AgAuSn2Sb2 [Pca21]
functional: DFT-PBEsol
calculated band gap: 0.00 eV

LiYCu$_2$P$_2$ [P$\bar{3}$m1]
functional: DFT-PBEsol
calculated band gap: 0.00 eV

Cd2OSe [I-42d]
functional: r²SCANh
calculated band gap: 0.84 eV

MnCoPt$_4$Ni$_8$ [P$\bar{1}$]
functional: PBEsol+DMFT
calculated band gap: 0.00 eV

AlB2-type ZrB$_2$
functional: DFT-HSE06
calculated band gap: 0.00 eV

Hg$_2$ZnSTe$_2$ [P3m1], (11$\bar{2}$0) surface plane, film thickness 6.5 Å
functional: DFT-PBEsol
calculated band gap: 1.04 eV

Ba$_2$SrMnSO$_5$ [I4mm]
functional: DFT-HSE06
calculated band gap: 0.00 eV

ordered BiSb$_2$O$_4$Br$_{0.5}$Cl$_{0.5}$ [I4/mmm]
functional: DFT-HSE06
calculated band gap: 1.50 eV

TiMoAg3Al3 [Pmmm]
functional: AM05
calculated band gap: 0.00 eV

YGaGe [P3m1], (11$\bar{2}$0) surface plane, film thickness 10.3 Å
functional: DFT-PBEsol
calculated band gap: 0.00 eV

IrPt$_2$NiAl$_4$ [Fmm2]
functional: PBEsol+DMFT
calculated band gap: 0.00 eV

ordered CdSe$_{0.5}$Te$_{0.5}$ [P4/nmm], (100) surface plane, film thickness 6.2 Å
functional: SCAN+rVV10
calculated band gap: 0.00 eV

Zn$_2$CdTe$_3$ [Cmc2$_1$], (100) surface plane, film thickness 6.6 Å
functional: DFT-HSE06
calculated band gap: 2.96 eV

Zr$_2$Sn [P4/nmm]
functional: DFT-HSE06
calculated band gap: 0.00 eV

PdSnSe4 [C2/m], sheet, 4 layers
functional: HISS
calculated band gap: 0.90 eV

K2BaCd2Te4 [C2/m]
functional: HISS
calculated band gap: 2.31 eV

La$_6$Te$_3$SeS$_2$ [C2/m], (010) surface plane, film thickness 19.3 Å
functional: DFT-HSE06
calculated band gap: 0.00 eV

RaCoN$_3$ [C2/m], (010) surface plane, film thickness 8.9 Å
functional: DFT-PBEsol
calculated band gap: 0.00 eV

GeSe$_2$ [P3$_1$21]
functional: DFT-PBEsol
calculated band gap: 0.89 eV
observed: GeSe2 (amorphous): optical gap = 2.2 eV (optical absorption)

W2MoS6 [Cm]
functional: DFT (LDA)
calculated band gap: 0.92 eV

WCo$_2$Ni, (100)-oriented film, thickness ≈ 9 Å, indexed as {110} in the underlying tetragonal cell, Fe substituted for the outermost Co
functional: DFT (LDA)
calculated band gap: 0.00 eV

HgTlCl [P4/nmm], (100) surface plane, film thickness 10.9 Å
functional: DFT-r2SCAN
calculated band gap: 1.35 eV

Li$_2$EuGeS$_4$ [I$\bar{4}$2m], (100) surface plane, film thickness 6.5 Å
functional: HISS
calculated band gap: 2.99 eV
observed: bulk Li2EuGeS4 (I-42m): optical gap = 2.54 eV (reported as an indirect gap, at an unstated temperature)

In$_3$AsSSe$_2$ [Pmn2$_1$], (100) surface plane, film thickness 6.2 Å
functional: HISS
calculated band gap: 2.23 eV

CuAl$_4$ [R$\bar{3}$m], (10$\bar{1}$1) surface plane, film thickness 12.1 Å
functional: HISS
calculated band gap: 0.00 eV

Mg$_4$SnSe$_5$ [Imm2]
functional: vdW-DF2
calculated band gap: 1.26 eV

Hg1 Pb2 Se1 Sn1 Te3 [Pm]
functional: DFT-PBEsol
remark: doubtful: the cells may differ in a second way, such as a distortion that only some of them made, so their differences needn't come from the stated change
calculated band gap: 0.00 eV

RbCuCl$_3$ [I4/mmm], (100) surface plane, film thickness 10.2 Å
functional: HISS
calculated band gap: 0.54 eV

C40 WSi$_2$
functional: MN15
calculated band gap: 1.81 eV
observed: WSi2 (hexagonal, P6222): band gap = 0.4 eV (film, thermal gap from intrinsic region above 800 K, metastable phase, sheet resistivity vs temperature)

Mo$_4$Rh$_5$Zn [P4/mmm], (110) surface plane, film thickness 3.9 Å
functional: HSEsol
calculated band gap: 0.00 eV

KScSeTe [R3m], (11$\bar{2}$0) surface plane, film thickness 8.2 Å
functional: DFT-HSE06
calculated band gap: 2.41 eV

MnFe$_4$PtNi$_4$ [P4mm], (110) surface plane, film thickness 3.6 Å
functional: DFT-HSE06
calculated band gap: 0.00 eV